[PET-OMat-S (machine-learned potential)] Al4ZnSb4S (R3m, no. 160), +3.38% shear strain between [0001] and [1-100] (remark: without LO-TO splitting): highest-frequency Γ mode without LO–TO splitting = 421 cm^-1
[DFT-r2SCAN] PtCs2F2Br2 (Pmm2, no. 25) (remark: without LO-TO splitting): highest-frequency Γ mode without LO–TO splitting = 446 cm^-1
[DFT-PBEsol] GaInPSb (R3m, no. 160), on the lattice of InAlPSb (remark: without LO-TO splitting): highest-frequency Γ mode without LO–TO splitting = 313 cm^-1
[PET-MAD-S 1.6 (machine-learned potential)] chalcopyrite CuGaS2 (I-42d), +1.5% biaxial strain in the (001) plane, other dimensions held (remark: without LO-TO splitting): highest-frequency Γ mode without LO–TO splitting = 332 cm^-1; vs experimental value: unstrained CuGaS2 (chalcopyrite, I-42d): highest zone-centre phonon 372 cm⁻¹ (Raman spectroscopy)
[DFT-HSE06] NiFeHfSi2 (I-4m2, no. 119), -2.4% uniaxial strain along [001], other dimensions held (remark: without LO-TO splitting): highest-frequency Γ mode without LO–TO splitting = 575 cm^-1
[DFT-r2SCAN] AgCNS (C2/c, no. 15) (remark: doubtful: it relaxed to a cell whose proportions differ from the given one's by over 8%; without LO-TO splitting): highest-frequency Γ mode without LO–TO splitting = 2183 cm^-1; vs experimental value: highest zone-centre phonon 2150 cm⁻¹ (powder, Raman)
[DFT-PBEsol] Co3Si (P6_3/mmc, no. 194), -1.2% uniaxial strain along [0001] (remark: without LO-TO splitting): highest-frequency Γ mode without LO–TO splitting = 391 cm^-1
[HISS] WTi2 (I4/mmm, no. 139), -3% biaxial strain in the (001) plane (remark: without LO-TO splitting): highest-frequency Γ mode without LO–TO splitting = 275 cm^-1